Computed values

crystal	space group	case	observed	method	remark	result
Zr6FeCd5	Immm, No. 71	-	-	DFT-r2SCAN	-	density of states N(E) averaged over approximately E_F ± 0.4 eV 0.673 states/eV per atom
BaCu3O4	Pm-3n, No. 223	-	-	DFT-PBEsol	-	density of states N(E) averaged over approximately E_F ± 0.4 eV 0.662 states/eV per atom
ZnS2C2Se6F6	R-3	at 2 GPa	-	rev-vdW-DF2	-	density of states N(E) averaged over approximately E_F ± 0.4 eV 0.140 states/eV per atom
PtCo3Si8	Cmmm, No. 65	-	-	DFT (LDA)	-	density of states N(E) averaged over approximately E_F ± 0.4 eV 0.291 states/eV per atom
Co2P	Fm-3m	-	-	AM05	-	density of states N(E) averaged over approximately E_F ± 0.4 eV 0.744 states/eV per atom
Ag13In3	Amm2, No. 38	-	-	r2SCAN+SOC	-	density of states N(E) averaged over approximately E_F ± 0.4 eV 0.285 states/eV per atom
La3Pt2O7	I4/mmm, No. 139	using the La3Ni2O7 cell parameters	-	DFT-r2SCAN	-	density of states N(E) averaged over approximately E_F ± 0.4 eV 0.131 states/eV per atom
SnMo2S8	C2/m, No. 12	-	-	r2SCAN+rVV10	-	density of states N(E) averaged over approximately E_F ± 0.4 eV 0.396 states/eV per atom
PdSiTe	Pca2_1, No. 29	biaxially strained by +3% in the (100) plane	-	LAK	doubtful: the average over energy may be far from the value at the Fermi level itself, and can even change the other way	density of states N(E) averaged over approximately E_F ± 0.4 eV 0.188 states/eV per atom
Co2PdPtNi5	P-1, No. 2	P-1-ordered, unlike-pair fraction 0%	-	DFT-PBEsol	doubtful: it relaxed to a cell whose proportions differ from the given one's by over 8%	density of states N(E) averaged over approximately E_F ± 0.4 eV 1.294 states/eV per atom; spin polarization near the Fermi level -63.82 %; highest spin magnetic moment among all atomic sites 1.865 μ_B; energy relative to the ordered Cm structure -0.396 meV/atom
FeSb2O6	P-31m, No. 162	P-31m-ordered, unlike-pair fraction 33%	-	DFT-r2SCAN	-	density of states N(E) averaged over approximately E_F ± 0.4 eV 0.110 states/eV per atom; spin polarization near the Fermi level -38.36 %; highest spin magnetic moment among all atomic sites 4.016 μ_B; energy difference ΔE with respect to the P-31m arrangement having 67% dissimilar-atom pairs 45.07 meV/atom
Ti6VCrMn8	I4/mmm, No. 139	-	-	SCAN+rVV10	-	density of states N(E) averaged over approximately E_F ± 0.4 eV 0.874 states/eV per atom
Cu4Co8Sn3Si	R-3m, No. 166	-	-	DFT-PBEsol	doubtful: the average over energy may be far from the value at the Fermi level itself, and can even change the other way	density of states N(E) averaged over approximately E_F ± 0.4 eV 1.080 states/eV per atom
Hf8Ni4As3P	Cm	+1.5% biaxial strain in the (001) plane, other dimensions held	-	DFT-HSE06	-	density of states N(E) averaged over approximately E_F ± 0.4 eV 0.460 states/eV per atom
Ru3Pd3Al5Sn	Cmm2, No. 35	-	-	DFT-r2SCAN	-	density of states N(E) averaged over approximately E_F ± 0.4 eV 0.227 states/eV per atom
SrCd6ZnAg3	Amm2	-	-	HSEsol+SOC	-	density of states N(E) averaged over approximately E_F ± 0.4 eV 0.355 states/eV per atom
PuRu2Si2	Fmmm, No. 69	biaxially strained by +1.2% in the (001) plane	-	optB86b-vdW	not the ground state	density of states N(E) averaged over approximately E_F ± 0.4 eV 1.658 states/eV per atom; highest spin magnetic moment among all atomic sites 4.878 μ_B
HfNi6Ge6	P6/mmm, No. 191	+1.5% biaxial (0001) strain at constant perpendicular cell length	-	DFT-PBEsol	-	density of states N(E) averaged over approximately E_F ± 0.4 eV 0.590 states/eV per atom; strain energy E_s 6.372 meV/atom; average in-plane stress (σ_xx + σ_yy)/2 (tensile > 0) 5.169 GPa
FeB	Pnma, No. 62	AFM ↑↓↑↓	FeB (Pnma): ordered moment 1.1 μB (for Fe, 4 K, magnetisation)	DFT-HSE06	-	density of states N(E) averaged over approximately E_F ± 0.4 eV 0.149 states/eV per atom; highest spin magnetic moment among all atomic sites 2.237 μ_B
NbCo6Ti5	Cmmm, No. 65	P = 2 GPa	-	DFT-r2SCAN	doubtful: the average over energy may be far from the value at the Fermi level itself, and can even change the other way	density of states N(E) averaged over approximately E_F ± 0.4 eV 0.659 states/eV per atom
ordered Si1.5Sn0.5C	P3m1, No. 156	biaxially strained by -0.75% in the (0001) plane	-	DFT-PBEsol	-	density of states N(E) averaged over approximately E_F ± 0.4 eV 0.164 states/eV per atom; strain energy E_s 1.587 meV/atom; average in-plane stress (σ_xx + σ_yy)/2 (tensile > 0) -2.106 GPa
Ta6Pd7	R-3m	on the lattice of Ta6Ni7	-	DFT-HSE06	-	density of states N(E) averaged over approximately E_F ± 0.4 eV 0.658 states/eV per atom
VPt3Se6Te2	P3m1, No. 156	uniaxially strained by +2% along [11-20], zero transverse strain	-	DFT (LDA)	doubtful: the cells may differ in a second way, such as a distortion that only some of them made, so their differences needn't come from the stated change	density of states N(E) averaged over approximately E_F ± 0.4 eV 0.467 states/eV per atom
Ge10SiC	Cm, No. 8	P = 4 GPa	-	DFT-HSE06	-	density of states N(E) averaged over approximately E_F ± 0.4 eV 0.050 states/eV per atom